First-principles data

crystal, space group, case, functional, volume per atom [Å³ per atom], experimental value
Sr-Zn-Mg-Ga compound SrZn2MgGa, No. 107, -, PBEsol, 21.7, -
B11 AgTi, -, -, MACE-MPA-0 (machine-learned potential), 17.6, AgTi (P4/mmm): volume 17.17 Å³/atom (diffraction)
KRbAg2O4, Amm2, at 2.5 GPa, CHGNet 0.3.0 (machine-learned potential), 18.4, -
Cu3AsS4, No. 215, +2% biaxial strain in the (111) plane, r2SCAN, 18.6, unstrained Cu3AsS4 (Pmn21): volume 18.46 Å³/atom (diffraction)
copper aluminum sulfide CuAlS2, No. 156, -, r2SCAN, 16.4, CuAlS2 (I-42d): volume 18.57 Å³/atom (diffraction)
Ni-Ag-In compound NiAg2In4, No. 166, -, SevenNet-0 (machine-learned potential), 22.3, -
NbPt, Pmma, -, PET-OMAD-S (machine-learned potential), 15.9, -
ordered Cs0.5Na0.5LiSe, No. 99, -, mBEEF, 26.7, -